Calculated properties

Within DFT (r2SCAN), Be2Fe2MnLu [Cmmm] is found to have a volume of 13.2 Å³ per atom.

Within r2SCAN with independent particles and HSE06's gap, where absorption reaches 1 per μm, Sr8Al12O21Te2 [Cm] (remark: by direct transitions alone, 0.18 eV above the indirect gap) is found to have a photon energy at which absorption reaches 1 per μm of 2.25 eV.

Within r2SCAN+rVV10, KSnS [P-3m1] is found to have a density of 3.00 g/cm³, an energy above competing phases of 145 meV/atom, a cohesive energy of 3.29 eV/atom and a states at Fermi level of 0.05 per eV per atom.

Within DFT (r2SCAN), Sr3RbSbO6 [R-3c] is found to have a calculated least direct gap of 3.40 eV.

Within DFT (r2SCAN), BeLiSb [F-43m] (temperature: 300, grain: 50) is found to have a share of the lattice thermal conductivity in r2SCAN at 300 K that is left in grains of 50 nm of 23 %.

InZnBaP2 [R-3m] was studied in hybrid DFT (HSE06), where its calculated band gap equals 1.07 eV.

Hg5Cl4 [C2/m] was studied in r2SCAN+rVV10, where its density equals 7.94 g/cm³, its energy above competing phases equals 13 meV/atom and its cohesive energy equals 1.64 eV/atom.

Within DFT (PBEsol), PbK2F6 [P-31c] is found to have a formation energy of -2.40 eV per atom.

Within evGW0, Zn2PCl [Pna21] is found to have a calculated band gap of 3.60 eV.

Within DFT (r2SCAN), LiCa3AsO6 [R-3c] is found to have a magnetic moment of 0.00 μB per atom.

Within anisotropic Eliashberg theory in PBEsol, In2ThLa5 [I4/mmm] is found to have a superconducting temperature by anisotropic Eliashberg theory of 9.8 K.

Within hybrid DFT (HSE06), BiI2Cl [Immm] is found to have a calculated least direct gap of 2.22 eV.

Within r2SCAN+rVV10, tetragonal NaBH4 [P42/nmc] is found to have a volume of 8.7 Å³ per atom.

Within DFT (r2SCAN), CuNiSrSi [R3m] is found to have a formation energy of -0.41 eV per atom.

2H-WSe2 [P63/mmc] was studied in DFT (r2SCAN), where its formation energy equals -0.61 eV per atom. When WSe2 (P63/mmc) is measured, the formation enthalpy is -190 kJ/mol, or -0.64 eV per atom (at 298 K).

Within DFT (r2SCAN), Al2Pt2Ca [I4/mmm] is found to have a mean absorption of a small sphere in water from 700 to 1350 nm of 3.7 μm² per μm³ and a mean absorption of a small sphere in water from 400 to 700 nm of 31.2 μm² per μm³.